Simulation summary

| Formula | Space group | Case | Theory | Remark | Result | lab value |
|---|---|---|---|---|---|---|
| wurtzite CdSe | P6_3mc | (10-10)-oriented surface | r2SCAN | - | semilocal IP 6.02 eV | CdSe (P63mc): ionisation energy 6.62 eV (photoemission) |
| LaNi3Cu2 | P6/mmm | (10-11)-oriented surface, non-spin-polarized | PBEsol | - | surface energy 1.87 J/m² | - |
| Bi8Te3 | R-3m | (0001)-oriented surface | r²SCAN+rVV10 | - | surface energy 0.23 J/m² | - |
| IrSbTe | P2_13 | - | r²SCAN+rVV10 | - | magnetic moment 0.00 Bohr magnetons per atom | - |
| Cs2PtSe2 | Immm | - | r²SCAN+rVV10 | - | volume 31.5 Å^3/atom | - |
| LuThIr4 | F-43m | - | r2SCAN | - | ΔHf -0.86 eV atom⁻¹ | - |
| Sc3GeN2 | P63/mmc | interstitial H | r2SCAN | - | binding energy of an extra hydrogen atom to the host lattice -0.44 eV; volume change on inserting one H atom 1.2 Å³; change in total magnetic moment of the cell on adding one H atom 0.00 Bohr magnetons | - |
| CsSrH3 | Pm-3m | - | r2SCAN | - | calculated band gap 3.26 eV | - |
| ZnNiGe2O6 | C2/c | neutral Va_O defect | r²SCAN+U | - | change in net magnetic moment per vacancy 0.00 Bohr magnetons | - |
| MgHgSeS | R3m | (01-18)-oriented surface | r²SCAN+rVV10 | - | surface energy 0.46 J/m² | - |
| Ca2Ni3O8 | C2/m | - | r2SCAN | - | DOS effective mass of electrons mde 5.90 mₑ; hole DOS mass 11.20 mₑ; smallest splitting between the lowest and next conduction bands near the conduction band minimum 0.18 eV; effective electron mass mn* in the direction of lowest mass 1.06 mₑ; maximum directional electron effective mass 13.88 mₑ; splitting between the spin-up and spin-down conduction band minima 0.00 eV | - |
| MgMn4O8 | P-1 | - | HSE06 | - | ΔHf -1.91 eV atom⁻¹ | - |
| Sn3GeO8 | Immm | In_i defect | a hydrogen-like model (on r²SCAN's band mass) | a hydrogen-like estimate | donor level below the CBM 0.02 eV | - |
| PdV2O6 | C2/c | - | r²SCAN+U | - | calculated band gap 0.82 eV | - |
| BeCdSn2P4 | I-4 | start: r²SCAN | G0W0 from r²SCAN | - | min. Eg^dir (G0W0, r2SCAN start) 1.69 eV; minimum direct gap minus fundamental gap from G0W0 on top of r2SCAN 0.00 eV | - |
| In3SeS3 | I-43m | (100) surface | r2SCAN | on (100), O next to In, H to Se | energy barrier for H2O dissociation from the molecularly adsorbed state (r²SCAN) 0.84 eV; dissociative adsorption barrier of gas-phase H2O (r2SCAN) 0.35 eV; r2SCAN dissociative adsorption energy of H2O (adjacent fragments) 0.10 eV; r2SCAN transition-state energy for H2O dissociation 0.345 eV | - |
| chalcopyrite CuBSe2 | I-42d | no spin | r²SCAN+rVV10 | - | calculated minimum direct band gap 1.66 eV | - |
| Ti6C5F | C2/m | - | r2SCAN | - | volume 10.4 Å^3/atom | - |
| SnSe | Pnma | (100)-oriented surface | HSE06, as a correction to r²SCAN+rVV10 | - | HSE06-calculated ionization energy (IE) 4.36 eV; HSE06 electron affinity 3.60 eV | ionisation energy 4.92 eV (orthorhombic (GeS-type, Pnma), (100) face, XPS secondary cut-off), electron affinity 4.03 eV (orthorhombic (GeS-type, Pnma), (100) face, photoemission plus optical absorption) |
| Ca2ZrTiGe2O10 | P-1 | (10-2)-oriented surface | r2SCAN | - | surface energy 1.00 J/m² | - |
| Zr8N7 | C2/m | (221)-oriented surface | r2SCAN | - | ΔE_ads of undissociated H2O at the r²SCAN level -0.74 eV | - |
| LaVO4 | P21/c | (010) surface | r2SCAN | - | surface energy 0.61 J/m² | - |
| La4SbTe3 | I4/mmm | - | r²SCAN+rVV10 | - | shear modulus 29 GPa; E-modulus 76 GPa | - |
| Sr2Nb5O9 | P4/mmm | - | PBEsol | - | ΔHf -2.64 eV atom⁻¹ | - |
| Li4Co3Ti3O7(TeO6)(TeO3) | Cm | - | r²SCAN+U | - | compression modulus 107 GPa | - |
| clinopyroxene ZnSiO3 | C2/c | (010)-oriented surface | r2SCAN | - | surface energy 0.85 J/m² | - |
| Bi3MnNb12O36 | P1 | - | r2SCAN | - | shear modulus 64 GPa; E-modulus 153 GPa | - |
| Ba3AlSb3 | Cmce | - | HSE06 | - | calculated band gap 0.98 eV | - |
| IrAl3 | P63/mmc | - | r²SCAN, from the Fermi surface | - | mean plasma frequency 3.45 eV | - |
| U3Sb4 | I-43d | - | r²SCAN+rVV10 | - | elongation ratio of the Wulff shape 1; flatness of the equilibrium crystal habit 1; area-averaged γ of the equilibrium crystal shape (ECS) 1.07 J/m²; 5 nm particle formation energy -0.363 eV atom⁻¹; sphericity of the Wulff shape 0.98; contribution of {100} to the surface area of the equilibrium crystal shape (ECS) 1.3 % | - |
| Ga4AsP3 | Amm2 | (124) surface | r²SCAN+rVV10 | - | surface energy 1.00 J/m² | - |
| Pt2Ge3 | Pnma | - | r2SCAN | - | ΔHf -0.41 eV atom⁻¹ | - |